{"formula": "NiPd3Si3Ge", "sg": "Pm", "xc": "optB88-vdW", "average DOS within approximately ±0.4 eV of the Fermi level [states/eV per atom]": 0.294}
{"formula": "InCu2Au3", "sg": "Cmmm", "case": "(010) slab, 6.5 Å thin film", "xc": "WC", "electron work function [eV]": 4.5}
{"formula": "ZnRh4Hf2Sc", "sg": "R-3m", "case": "Cd_{Zn}, site fraction 1/4", "xc": "r2SCAN+D3(BJ)-ATM", "energy of substitution [eV]": 0.5}
{"formula": "AgBS2", "case": "(100) film, about 13 Å thick (on the ordered crystal's own axes), with O for the outermost S", "xc": "hybrid DFT (HSE06)", "calculated direct band gap [eV]": 2.529}
{"formula": "Mg5Pt3", "sg": "I4/mcm", "case": "(101) surface, 9.4 Å film", "xc": "DFT (r2SCAN)", "electron work function [eV]": 3.7}
{"formula": "SrSbS2I", "sg": "P21/m", "case": "(010) surface, 10.5 Å film", "xc": "hybrid DFT (HSE06)", "ionisation energy [eV]": 5.8}
{"formula": "HgBa2AsSb", "sg": "P21/m", "case": "(010) slab, 4.7 Å thin film", "xc": "hybrid DFT (HSE06)", "ionisation energy [eV]": 4.0}
{"formula": "SnSi2N4", "sg": "Cc", "case": "O substituting for N (site 2 of 4), 1 in 16", "xc": "TASK", "net magnetic moment of the simulation cell (spin only) [μB]": 1, "maximum site-projected spin moment [μB]": 0.334}
{"formula": "AlGa3Sc2N6", "sg": "Cmmm", "case": "(010) slab, 12.8 Å thin film", "xc": "TM", "ionisation energy [eV]": 3.8}
{"formula": "La2AsTe", "sg": "P4/mmm", "case": "(110) slab, 12.5 Å thin film", "xc": "hybrid DFT (HSE06)", "remark": "doubtful", "average DOS within approximately ±0.2 eV of the Fermi level [states/eV per atom]": 0.285}
{"formula": "Fe2Pd8Al", "sg": "C2/m", "case": "(001) surface, 11.6 Å film", "xc": "DFT (r2SCAN)", "electron work function [eV]": 4.4}
{"formula": "AlZn2La3", "sg": "P4/mmm", "case": "(110) slab, 13.0 Å thin film", "xc": "BEEF-vdW", "electron work function [eV]": 3.2}
{"formula": "ilmenite-type zinc metagermanate", "sg": "R-3", "case": "Ta_{Ge}, site fraction 1/8", "xc": "hybrid DFT (HSE06)", "calculated largest energy gap near the Fermi level [eV]": 4.209, "calculated HOMO-LUMO gap [eV]": 0.000}
{"formula": "ZnAg2AsS4", "sg": "I-4", "case": "V_{Zn}×, 32-atom simulation cell", "xc": "v2-sregTM", "average DOS within approximately ±0.4 eV of the Fermi level [states/eV per atom]": 0.286}
{"formula": "wurtzite indium(III) nitride", "sg": "P63mc", "xc": "r2SCAN+D3(BJ)-ATM", "calculated HOMO-LUMO gap [eV]": 0.084}
{"formula": "ZnCd2S2Se", "sg": "P1", "case": "Hg_{Cd} (site 4 of 4), site fraction 1/8", "xc": "hybrid DFT (HSE06)", "calculated largest energy gap near the Fermi level [eV]": 1.669, "calculated HOMO-LUMO gap [eV]": 1.669}
{"formula": "InZnTi4O2", "sg": "P-6m2", "case": "Zn_{Ti}× (site 2 of 2), supercell size: 32 atoms, reference: pure elements", "xc": "DFT-PBEsol", "defect formation energy [eV]": 1.2}
{"formula": "Nb2C", "sg": "P-3m1", "case": "Mn substituting for Nb, 1 in 18", "xc": "hybrid DFT (HSE06)", "average DOS within approximately ±0.4 eV of the Fermi level [states/eV per atom]": 0.290, "near-EF spin polarization [%]": 0.69, "maximum site-projected spin moment [μB]": 3.546}
{"formula": "OsLaRa2O6", "sg": "Fm-3m", "case": "(110) slab, 6.1 Å thin film", "xc": "PBEsol+SOC", "remark": "not the ground state", "maximum site-projected spin moment [μB]": 1.549, "maximum absolute site-resolved orbital moment m_orb [μB]": 0.072}
{"formula": "4H-SnS2", "sg": "P63mc", "case": "Se substituting for Sn, 5.56% Se", "xc": "HSE06+D3", "calculated largest energy gap near the Fermi level [eV]": 2.074, "calculated HOMO-LUMO gap [eV]": 2.074, "lab value": "undoped SnS2 (4-layer polytype, P63mc): band gap = 2.22 eV (optical absorption)"}
{"formula": "Zn2La3Sr", "sg": "P4/mmm", "case": "Al_{Zn}, site fraction 1/8", "xc": "DFT (r2SCAN)", "energy of substitution [eV]": -0.2}
{"formula": "GaInSeTe", "sg": "P3m1", "case": "V_{Se}× (site 1 of 3), supercell size: 36 atoms, reference: pure elements", "xc": "r2SCAN+D3(BJ)", "defect formation energy [eV]": 2.7}
{"formula": "SnSeTe", "sg": "Pnma", "case": "(001) slab, 8.8 Å thin film", "xc": "PBEsol+D3", "average DOS within approximately ±0.2 eV of the Fermi level [states/eV per atom]": 0.155}
{"formula": "AlIn4P2Sb3", "sg": "Imm2", "xc": "hybrid DFT (HSE06)", "calculated energy gap [eV]": 0.6}
{"formula": "Ta4SiSe8", "sg": "F-43m", "xc": "DFT-PBEsol", "lowest Γ-point phonon frequency excluding acoustic modes (imaginary reported as negative) [1/cm]": -87.85}
{"formula": "LaZrCo10", "sg": "Pmmm", "case": "neutral H interstitial, 24-atom cell, from the pure elements", "xc": "DFT (r2SCAN)", "remark": "doubtful: it includes the strain energy of another functional's geometry", "defect formation energy [eV]": 0.1}
{"formula": "zinc dioxide", "sg": "Pa-3", "case": "(001) slab, 7.3 Å thin film", "xc": "hybrid DFT (HSE06)", "surface energy [J m⁻²]": 0.7}
{"formula": "fluorite-type neptunium dihydride", "xc": "hybrid DFT (HSE06)", "remark": "not the ground state", "average DOS within approximately ±0.2 eV of the Fermi level [states/eV per atom]": 0.376, "near-EF spin polarization [%]": 52.44, "maximum site-projected spin moment [μB]": 2.825}
{"formula": "NiRhMg4", "sg": "P4/mmm", "xc": "PBEsol+DMFT", "largest paramagnetic-state d-shell local moment at long times [μB]": 0.075, "largest unscreened (instantaneous) d-shell local moment [μB]": 0.921, "quasi-particle mass in units of the bare band mass": 1.115}
{"formula": "PdCs2H2", "sg": "Pnnm", "xc": "r2SCAN0", "calculated largest energy gap near the Fermi level [eV]": 3.362, "calculated HOMO-LUMO gap [eV]": 3.362}
{"formula": "CoFe2Mn2", "sg": "R-3m", "case": "(10-11) slab, 8.4 Å thin film", "xc": "DFT-PBEsol", "remark": "doubtful", "surface energy [J m⁻²]": 3.2}
{"formula": "GaFeMnMo", "sg": "F-43m", "xc": "DFT (r2SCAN)", "average DOS within approximately ±0.4 eV of the Fermi level [states/eV per atom]": 0.370}